Simulation summary

Task: estimate the DFT (PBEsol) result for triclinic Cs2Sb2TeSe3 [No. 1].
Answer: volume 41 Å³/atom

Task: estimate the DFT (PBEsol) result for Co2NiCu3Sn2 [Pm] (-1% uniaxial strain along [001]).
Answer: volume 13 Å³/atom

Q: What does DFT (PBEsol) give for Co6GaAl5 [Cmmm]?
A: The volume is 11 Å³/atom.

Q: What does rSCAN give for tetragonal Zr2NbSb [No. 123]?
A: The volume is 21 Å³/atom.

Task: estimate the rVV10 result for orthorhombic CFN [No. 44] (at a pressure of 1 GPa).
Answer: volume 14 Å³/atom

Q: What does hybrid DFT (HSE06) give for CsAgS3 [C2/c] (+2% biaxial strain in the (001) plane)?
A: The volume is 32 Å³/atom.

Task: estimate the DFT (PBEsol) result for monoclinic RbLi3In4H4 [No. 6].
Answer: volume 23 Å³/atom

Task: estimate the r²SCAN+D3(BJ)-ATM result for monoclinic Al2Si2S5O [No. 8].
Answer: volume 17 Å³/atom

Task: estimate the PET-OMat-S (machine-learned potential) result for tetragonal Gd2BiO2 [No. 139].
Answer: volume 21 Å³/atom

Q: What does PET-OMAD-S (machine-learned potential) give for tetragonal Sn4GeTe5 [No. 79]?
A: The volume is 30 Å³/atom.

Q: What does DFT (PBEsol) give for tetragonal Tl2VCl5Br [No. 107]?
A: The volume is 25 Å³/atom.

When H8Fe3P2O12 (P21/c) is measured, the volume is 8.92 Å³/atom (4 K, diffraction).
Task: estimate the hybrid DFT (HSE06) result for H8Fe3P2O12 [P21/c].
Answer: volume 9 Å³/atom